Calculated properties

Ru2BC3 (Fmm2) by PBEsol → atomic volume 8.7 Å^3/atom
Co2AgCu (Cm) by PBEsol → atomic volume 12.3 Å^3/atom
Nb4W2Mo3 (P-3m1), under biaxial strain of -1% in the (0001) plane by PET-OMat-S (machine-learned potential) → atomic volume 16.8 Å^3/atom
YTaN2O (P4mm), at 10 GPa by MACE-MPA-0 (machine-learned potential) → atomic volume 13.0 Å^3/atom
BaSrTe2 (P4/mmm) by PET-OMAD-S (machine-learned potential) → atomic volume 39.2 Å^3/atom
Ga2PAs (Cm) by r2SCAN → atomic volume 21.4 Å^3/atom
Zn3SSeTe (Imm2), +1.5% axial strain in the [010] direction by PBEsol → atomic volume 23.2 Å^3/atom
NiCu4Al2 (R-3m), +2.4% uniaxial strain along [11-20] by EAM (force field) → atomic volume 13.2 Å^3/atom
orthorhombic KAlO2, under biaxial strain of +0.8% in the (001) plane by LDA → atomic volume 13.7 Å^3/atom; vs expt.: unstrained KAlO2 (Pbca): volume = 14.35 Å³/atom (300 K, diffraction)
MgCoPd2B (P4/mmm) by PBEsol → atomic volume 12.9 Å^3/atom
IrSeF (P3m1) by SCAN+rVV10 → atomic volume 16.4 Å^3/atom
LiH3O2 (C2/m), -1.5% biaxial strain in the (001) plane by PET-OMat-S+D3(BJ) (machine-learned potential) → atomic volume 7.3 Å^3/atom; vs expt.: unstrained LiH3O2 (C2/m): volume = 7.59 Å³/atom (diffraction)